First-principles data

crystal  symmetry  case  functional  remark  result  experiment
Pb4Cd2S3Se3  C2/m  +0.75% uniaxial strain along [010]  HSE  -  lowest optical phonon at the zone centre (negative if imaginary) -49.39 cm⁻¹  -
rhombohedral TiZnSc<sub>2</sub>O<sub>6</sub>  R-3, No. 148  -  SevenNet-0 (machine-learned potential)  -  formation energy -2.9 eV/atom  -
In3Al3PSb5  P3m1  -  M08-HX  -  computed smallest direct gap 2.419 eV  -
tetragonal ZnRb<sub>2</sub>GeSe<sub>4</sub>  I-42m, No. 121  -2% biaxial strain in the (100) plane  GGA-PBEsol  without LO-TO splitting  highest zone-center phonon frequency 282 cm-1  -
hexagonal SnInSr  P6<sub>3</sub>mc, No. 186  -  PET-OMat-S (machine-learned potential)  -  volume 31 Å³/atom  -
YCuMg5  P4/mmm  -  HSE  -  volume 23 Å³/atom  -
tetragonal CoLuSi  P4/nmm, No. 129  -  rMS-RPBEl  -  density of states within about 0.4 eV of the Fermi level 0.606 states/eV per atom  -
wurtzite cadmium(II) selenide  P6<sub>3</sub>mc, No. 186  -2.25% uniaxial strain along [11-20]  r²SCAN  -  volume 29 Å³/atom  unstrained CdSe (P63mc): volume 28.05 Å³/atom (diffraction)
Sc2ZrZn  P4/mmm  -  GGA-PBEsol  -  volume 20 Å³/atom  -
orthorhombic Ir<sub>2</sub>VNbO<sub>8</sub>  Immm, No. 71  -  r²SCAN  -  volume 11 Å³/atom  -
trigonal In<sub>3</sub>NAs<sub>2</sub>  P3m1, No. 156  +3% uniaxial strain along [0001]  SevenNet-0 (machine-learned potential)  -  energy relative to the unstrained cell 4.297 meV/atom; uniaxial stress, positive in tension 1.898 GPa  -
KHS  P21/m  +1.2% biaxial strain in the (001) plane  r²SCAN  -  lattice constant a 4.407 Å; lattice constant b 4.987 Å; lattice constant c 6.565 Å; density 1.692 g/cm³; mean distance to the nearest neighbour 1.879 Å; shortest distance from H to its first shell of neighbours 1.345 Å  KHS (P21/m): a = 4.306, b = 4.91, c = 6.538 Å (4 K, neutron powder diffraction, on the paper's own axes); unstrained KHS (R-3m): density 1.69 g/cm³
tetragonal Al<sub>4</sub>Mo  I4/m, No. 87  -  SevenNet-0 (machine-learned potential)  doubtful: it relaxed to a cell whose proportions differ from the given one's by over 8%  shear modulus (Hill average) 14.01 GPa; Young's modulus (Hill average) 40.38 GPa; elastic constant C11 144.1 GPa; elastic constant C12 117.0 GPa; elastic constant C13 100.6 GPa; elastic constant C33 119.5 GPa  -
tetragonal HgRh<sub>2</sub>Nb  I4/mmm, No. 139  -1% biaxial strain in the (001) plane  HSE  -  density of states within about 0.2 eV of the Fermi level 0.339 states/eV per atom; mean Fermi velocity 7.073 10⁵ m/s; energy relative to the unstrained cell 2.226 meV/atom; mean in-plane stress, positive in tension -2.396 GPa  -
cubic aluminium nitride  F-43m, No. 216  +2% biaxial strain in the (001) plane  GGA-PBEsol  -  computed smallest direct gap 3.773 eV  AlN (F-43m): smallest direct gap 5.93 eV (film, spectroscopic ellipsometry)
rhombohedral AuScTe<sub>2</sub>  R-3m, No. 166  -  BLYP  -  formation energy -0.8 eV/atom  -